Simulation summary

According to DFT-r2SCAN, K4Zr5O12 (P-3m1) has an average volume per atom of 14.7 Å3/atom. In experiments on it, the volume is 14.58 Å³/atom (diffraction).

At the DFT-r2SCAN level, AuBiCa (P63mc) shows an average volume per atom of 26.2 Å3/atom. In the lab, AuBiCa (F-43m) shows a volume of 26.80 Å³/atom (diffraction).

At the DFT-r2SCAN level, Ga2Ni3Sc (P63/mmc) shows an average volume per atom of 13.4 Å3/atom.

According to r2SCAN+rVV10, TaTe4Ti (P-3m1) has an average volume per atom of 27.3 Å3/atom.